DFT results

With Stillinger-Weber (force field), we obtain for rhombohedral ordered Cd0.2Zn0.8Se0.2Te0.8 [R3m, no. 160] (-2.4% biaxial strain in the (10-10) plane) a volume per atom of 27.5 Å³ per atom. With hybrid DFT (HSE06), we obtain for orthorhombic VWP2 [Pmc21, no. 26] a volume per atom of 13.7 Å³ per atom. Calculations on WNi6Zn [P4/mmm] (-1% biaxial strain in the (001) plane) with DFT (r2SCAN) yield a volume per atom of 11.2 Å³ per atom. Calculations on tetragonal WPtCd [P4/nmm, no. 129] (-1.5% biaxial strain in the (001) plane) with DFT (r2SCAN) yield a volume per atom of 16.6 Å³ per atom. With SG4, we obtain for NaAuZn2Sn [I4mm] a volume per atom of 20.1 Å³ per atom. With r²SCAN+rVV10, we obtain for tetragonal Ti3Se2 [I4/mmm, no. 139] a volume per atom of 18.6 Å³ per atom. With r²SCAN+rVV10, we obtain for cubic magnesium silicide (Mg2Si) [Fm-3m, no. 225] (-1.2% uniaxial strain along [001]) a volume per atom of 20.9 Å³ per atom. In the lab, unstrained Mg2Si (Fm-3m) shows a volume of 21.22 Å³/atom (diffraction). With r²SCAN+SOC, we obtain for tetragonal Ta4AlW5 [P4/mmm, no. 123] a volume per atom of 16.5 Å³ per atom. Calculations on trigonal Ca2PbSe3 [P-3m1, no. 164] with DFT-PBEsol yield a volume per atom of 26.5 Å³ per atom. With r²SCAN+rVV10, we obtain for monoclinic Al2Ga2TiO8 [C2/m, no. 12] a volume per atom of 10.7 Å³ per atom. With SevenNet-0 (machine-learned potential), we obtain for cubic AgICl6 [Fm-3m, no. 225] a volume per atom of 35.4 Å³ per atom. Calculations on orthorhombic WPd2 [Immm, no. 71] with optB88-vdW yield a volume per atom of 15.2 Å³ per atom. With DFT-PBEsol, we obtain for orthorhombic ordered Zr0.5Ti0.5GeO4 [Immm, no. 71] a volume per atom of 10.5 Å³ per atom. With hybrid DFT (HSE06), we obtain for monoclinic ordered Sn0.25Si0.125Ge0.625 [Cm, no. 8] (+2% biaxial strain in the (001) plane) a volume per atom of 25.9 Å³ per atom. Calculations on tetragonal NaBaP [P4/nmm, no. 129] with DFT (r2SCAN) yield a volume per atom of 28.4 Å³ per atom. Measurements on NaBaP (P-62m) find a volume of 28.37 Å³/atom (diffraction). With SevenNet-0 (machine-learned potential), we obtain for rhombohedral SrGaB2S6 [R-3, no. 148] a volume per atom of 22.0 Å³ per atom. Calculations on TiRh2 [Cmmm] (+0.5% biaxial strain in the (001) plane) with DFT (r2SCAN) yield a volume per atom of 14.3 Å³ per atom. Calculations on monoclinic Ta4Nb2C5N [Cm, no. 8] with SevenNet-l3i5 (machine-learned potential) yield a volume per atom of 11.6 Å³ per atom. Calculations on cubic MnRh2Ga [Fm-3m, no. 225] (-0.75% uniaxial strain along [001]) with BEEF-vdW yield a volume per atom of 14.0 Å³ per atom. With DFT (r2SCAN), we obtain for titanium nitride (TiN) (-1% biaxial strain in the (111) plane) a volume per atom of 9.4 Å³ per atom. As measured, unstrained TiN (Fm-3m) has a volume of 9.51 Å³/atom (diffraction). With DFT-PBEsol, we obtain for cubic Co2GaGe [Fm-3m, no. 225] (+1.5% biaxial strain in the (001) plane) a volume per atom of 11.8 Å³ per atom. With hybrid DFT (HSE06), we obtain for Mg2C3 [Pnnm] (-1.2% biaxial strain in the (001) plane) a volume per atom of 12.3 Å³ per atom. Calculations on Cd4BeTe5 [R3m] with hybrid DFT (HSE06) yield a volume per atom of 32.7 Å³ per atom. Calculations on rhombohedral cadmium cyanamide (CdCN2) [R-3m, no. 166] with PET-OMAD-S (machine-learned potential) yield a volume per atom of 13.1 Å³ per atom. Measurements on it find a volume of 13.10 Å³/atom (diffraction).